We ran PBE+D3(BJ) on Bi2Te3 (bismuth telluride) in No. 166 and found that its V/N is 34 Å3/atom. As measured, it has a volume of 33.87 Å³/atom (diffraction).